First-principles data

Crystal, Space group, Case, Theory, Remark, Result, experiment
rhombohedral Zn2BiBr (zinc bismuth bromide), "R3m, No. 160", -, PBE+rVV10L, -, DOS within ~0.2 eV of E_F 0.172 states/eV per atom; Fermi-surface average of v_F 4.033 10⁵ m/s, -
CoPd, P-6m2, -0.75% uniaxial strain along [0001], DFT (PBE), -, DOS within ~0.2 eV of E_F 1.054 states/eV per atom; Fermi-surface average of v_F 3.261 10⁵ m/s; spin polarisation near the Fermi level -74.66 %; maximum site-projected spin moment 2.044 μB; E(ε) − E(0) 0.661 meV/atom; uniaxial tensile stress (negative in compression) -2.160 GPa, "unstrained Co0.5Pd0.5 (alloy, Fm-3m): ordered moment 1.97 μB (for Co, magnetic diffuse neutron scattering)"
cubic VNi3N (vanadium nickel nitride), "Pm-3m, No. 221", -, DFT (PBEsol), -, DOS within ~0.2 eV of E_F 1.145 states/eV per atom; spin polarisation near the Fermi level 21.52 %; maximum site-projected spin moment 1.897 μB, -
orthorhombic AuBi4 intermetallic, "Ccce, No. 68", -, r2SCAN meta-GGA, doubtful, DOS within ~0.2 eV of E_F 0.351 states/eV per atom, -